| formula | space group | case | functional | remark | calculated E<sub>g</sub> [eV] | expt. |
|---|---|---|---|---|---|---|
| trigonal ordered SnS<sub>1.5</sub>Se<sub>0.5</sub> | No. 156 | - | PBE0@PBE | - | 1.98 | - |
| tetragonal BaSe<sub>3</sub> | No. 113 | uniaxial strain ∥ [100]: +1.5% | HSE06 | - | 1.71 | unstrained BaSe3 (P-421m): band gap 1.6 eV (powder, optical absorption edge) |
| LiH | Fm-3m | - | r²SCAN | - | 3.64 | - |
| monoclinic FeVSi<sub>2</sub> | No. 4 | - | WC | - | 0.00 | - |
| tetragonal YSc<sub>2</sub>N<sub>3</sub> | No. 123 | - | HSE06 | - | 0.89 | - |
| Y2Sc2InN5 | P1 | P1 order with 63% unlike pairs | HSE03 | - | 1.57 | - |
| tetragonal LaCo<sub>2</sub>As<sub>2</sub> | No. 139 | ε<sub>biax</sub> = +3% in the (001) plane | LDA | - | 0.00 | - |
| cubic Cs<sub>2</sub>SnBr<sub>6</sub> | - | - | LDA | - | 1.12 | - |
| TaMo5N6 | C2/m | at 6 GPa | WC | - | 0.00 | - |
| rhombohedral SnSb<sub>2</sub>O<sub>6</sub> | No. 146 | uniaxial strain ∥ [11-20]: +1.5% | HSE06@PBE | - | 2.26 | - |
| GaI<sub>3</sub> | - | 2D sheet, in the unit cell of InI<sub>3</sub> | HSE06+D3(BJ) | - | 2.38 | - |
| rock-salt PbS | - | pressurized to 3 GPa | GW (G₀W₀@PBE) | - | 0.48 | PbS (Fm-3m) at ambient pressure: band gap 0.41 eV (bulk) |
| orthorhombic CaCdZn<sub>2</sub>O<sub>4</sub> | No. 38 | ε<sub>biax</sub> = -1.5% in the (010) plane | PBEsol | - | 0.80 | - |
| rhombohedral LiAsO<sub>2</sub> | No. 166 | in the unit cell of LiSbO<sub>2</sub> | GW (G₀W₀@PBE) | - | 1.04 | - |
| trigonal TaW<sub>3</sub>Se<sub>4</sub>Te<sub>4</sub> | No. 156 | - | r²SCAN | - | 0.00 | - |
| AlB7N8 | Pmm2 | at 1 GPa | r2SCAN+D3(BJ) | - | 2.47 | - |
| rhombohedral SrTiO<sub>2</sub> | No. 160 | in the unit cell of SrZrO<sub>2</sub> | r²SCAN | doubtful: the gap is so narrow that the bands may be crossed or inverted | 0.11 | - |
| hexagonal MoSSe | No. 187 | - | HSE06@PBE | - | 1.20 | MoSSe (P3m1): optical gap 1.68 eV (film, 1 layer, photoluminescence) |
| ordered Ta<sub>0.5</sub>Nb<sub>0.5</sub>Te<sub>2</sub> | - | 2D sheet | PBE | - | 0.00 | - |
| tetragonal BaCaF<sub>2</sub>Cl<sub>2</sub> | No. 99 | - | PW91 | - | 5.02 | - |
| ZrSn<sub>2</sub>Se<sub>6</sub> | - | 2D sheet | LDA | - | 0.16 | - |
| rhombohedral Co<sub>2</sub>Pd<sub>2</sub>Ni | No. 160 | - | PBEsol | - | 0.00 | - |
| monoclinic Ca<sub>2</sub>TeO<sub>5</sub> | No. 15 | - | PBEsol | - | 2.54 | - |
| Hf<sub>2</sub>SnS<sub>3</sub>Se<sub>3</sub> | - | 2D sheet, under an in-plane biaxial strain of -3% | r²SCAN | - | 0.67 | - |